Computed values

We ran HSE06 on K$_{3}$TaSeTe$_{3}$ (R3m) and found that its computed lowest direct bandgap is 2.065 eV and its hole conductivity effective mass (directional harmonic mean) is 0.705 m0.
When Ba$_{2}$Ru$_{2}$O$_{7}$ (Fd$\bar{3}$m) is calculated with SCAN, the computed energy band gap is 0.00 eV.
When Hf$_{6}$NO (P$\bar{3}$) ((0001) biaxial strain, ε = +1%) is calculated with PBEsol, the computed energy band gap is 0.00 eV.
We ran r²SCAN on Ti$_{2}$PtCuAl$_{2}$ (P$\bar{6}$m2) (ε_[1$\bar{1}$00] = -2.4%, uniaxial) and found that its unit-cell edge length a is 4.275 Å, its cell length c is 5.545 Å, its theoretical density is 7.613 g/cm³, its avg. NN distance r$_{NN}$ is 2.561 Å, its shortest center-to-vertex distance in the Al coordination polyhedron is 2.460 Å and its d$_{max}$ from Al to its first coordination shell is 2.866 Å.
When Ag$_{2}$AlGaSe$_{4}$ (I$\bar{4}$) ((001) biaxial strain, ε = +0.8%) is calculated with r²SCAN, the electron effective mass m* is 0.13 m0.
We ran HSE12s on Sc$_{2}$PdSb$_{3}$ (P$\bar{4}$m2) (remark: doubtful) and found that its electronic density of states near the Fermi level (within about 0.2 eV) is 0.454 states/eV per atom.
We ran SevenNet-0 (machine-learned potential) on MnPd (P4/mmm) (+1% biaxial strain in the (001) plane) (remark: not the ground state; doubtful: it relaxed to a cell whose proportions differ from the given one's by over 8%) and found that its cell volume per atom is 15.3 Å³/atom. Experimentally, unstrained MnPd (P4/mmm) has a volume of 14.84 Å³/atom (diffraction).
When Pt2Fe5Pd (Imm2) is calculated with r²SCAN, the electronic density of states near the Fermi level (within about 0.2 eV) is 0.865 states/eV per atom, the electron spin polarization in an energy window around E$_{F}$ is -67.98 % and the max. atomic spin moment m$_{s}$ is 3.034 Bohr magnetons.
When Fe$_{3}$Pd (Immm) is calculated with WC, the computed energy band gap is 0.00 eV.
When NbAl$_{6}$ (C2/m) (ε_[001] = +0.8%, uniaxial) is calculated with r²SCAN, the d$_{max}$ from Nb to its first coordination shell is 2.868 Å and the mean transverse normal strain is -0.181 %.
When BiMoN$_{3}$ (Ama2) is calculated with rSCAN, the computed lowest direct bandgap is 1.363 eV.
When CsCl-type CoSi (Pm-3m) (+1% uniaxial strain along [111], other dimensions held) is calculated with PBEsol+SOC, the net magnetic moment μ is 0.24 Bohr magnetons per atom.